{"formula": "Y3Cu", "sg": "No. 63", "xc": "r²SCAN", "volume [Å³/atom]": 27.7}
{"formula": "TbErCl6", "sg": "No. 5", "xc": "r2SCAN+rVV10", "volume [Å³/atom]": 29.6}
{"formula": "Li2AgSiF8", "sg": "No. 65", "xc": "r²SCAN", "volume [Å³/atom]": 10.9}
{"formula": "MoSi", "sg": "No. 62", "xc": "r²SCAN", "volume [Å³/atom]": 14.0}
{"formula": "Sc4Pd5Ag", "sg": "No. 123", "xc": "r²SCAN", "volume [Å³/atom]": 17.4}
{"formula": "Zr2In5", "sg": "No. 127", "xc": "r²SCAN", "volume [Å³/atom]": 23.7}
{"formula": "VRuRh6", "sg": "No. 123", "xc": "r²SCAN", "volume [Å³/atom]": 13.7}
{"formula": "Zr4FeSe", "sg": "No. 62", "xc": "r²SCAN", "volume [Å³/atom]": 19.6}
{"formula": "Sr2NpMoO6", "sg": "P21/c", "xc": "r2SCAN+U", "volume [Å³/atom]": 14.3}
{"formula": "Sr6GaAl2", "sg": "Immm", "xc": "r²SCAN", "volume [Å³/atom]": 38.4}
{"formula": "Cs2CuBr3Cl", "sg": "No. 71", "xc": "r2SCAN+rVV10", "volume [Å³/atom]": 32.8}
{"formula": "NbMnP", "sg": "No. 189", "xc": "r²SCAN", "volume [Å³/atom]": 13.6}
{"formula": "CaY5", "sg": "No. 8", "xc": "r²SCAN", "volume [Å³/atom]": 34.5}
{"formula": "LaPt4CuGa2", "sg": "No. 166", "xc": "r²SCAN", "volume [Å³/atom]": 17.4}
{"formula": "K3BeF5", "sg": "No. 140", "experimental value": "K3BeF5 (P4/ncc): volume 15.38 Å³/atom (diffraction)", "xc": "r²SCAN", "volume [Å³/atom]": 14.9}
{"formula": "Ti2PdAuAl2", "sg": "No. 187", "xc": "r²SCAN", "volume [Å³/atom]": 15.9}